Task: estimate the DFT-HSE06 result for SrCd2As2 [P-3m1].
Answer: computed band gap 0.93 eV

Task: estimate the DFT-r2SCAN result for the (112) surface of PdAu [I41/amd].
Answer: work function 5.30 eV

Q: What does DFT-r2SCAN give for Be8 C3 Ca1 N2 [P-3m1, trigonal]?
A: The density is 2.76 g/cm³, the energy above competing phases is 34 meV/atom and the cohesive energy is 5.24 eV/atom.

Task: estimate the HSEsol result for Al1 Cd4 Ge3 Li7 Mg1 O16 [P1, triclinic].
Answer: density 4.64 g/cm³ and energy above competing phases 27 meV/atom

Q: What does r2SCAN with independent particles and HSE06's gap, where absorption reaches 1 per μm give for LiCd2Zn2AlS6 [P1] (gap: HSE06, wavelength: 589, thickness: 500)?
A: The photon energy at which absorption reaches 1 per μm is 3.38 eV.

In experiments on As2Te3 (C2/m), the volume is 28.35 Å³/atom (300 K, diffraction).
Task: estimate the r2SCAN+rVV10 result for beta′-As2Te3 [P21/m, monoclinic].
Answer: volume 28.6 Å³/atom

Task: estimate the DFT-r2SCAN result for Ba2(SO4)2·H2O [P31, trigonal].
Answer: formation energy -2.13 eV/atom

Task: estimate the r2SCAN+rVV10 result for O4 Rb1 Re1 [Pnma, orthorhombic].
Answer: net magnetic moment 0.00 μB/atom

Q: What does DFT-HSE06 give for Hf2 O6 Sn1 [P42/mnm, tetragonal]?
A: The computed least direct gap is 4.71 eV, the computed band gap with spin-orbit coupling is 4.72 eV, the density is 8.49 g/cm³ and the energy above competing phases is 42 meV/atom.

Task: estimate the DFT-r2SCAN result for Bi2 O12 S3 [C2/c, monoclinic].
Answer: computed band gap 5.03 eV

Q: What does DFT-r2SCAN give for Hf9 Mo4 P1 [P63/mmc, hexagonal]?
A: The volume is 19.7 Å³/atom.

Q: What does r2SCAN+rVV10 give for As6S5 [P1]?
A: The volume is 25.7 Å³/atom.